DFT results

According to rMS-RPBEl, Heusler MnPd₂In (under 10 GPa pressure) has an electronic DOS in a window of about ±0.2 eV centered on the Fermi energy of 0.421 states/eV per atom, an average Fermi velocity of 7.973 10⁵ m/s, a spin polarization ratio near the Fermi energy of -18.36 % and a largest atomic spin magnetic moment of 4.051 μ_B. Measurements on MnPd2In (Fm-3m) at ambient pressure find an ordered moment of 4.3 μB (powder, for Mn, neutron diffraction).
According to CAM-B3LYP, Cd₆SeS₃Te₂ (space group C2, #5) (sheared by +1.2% between the [100] and [010] axes) has a calculated VBM–CBM gap of 4.08 eV.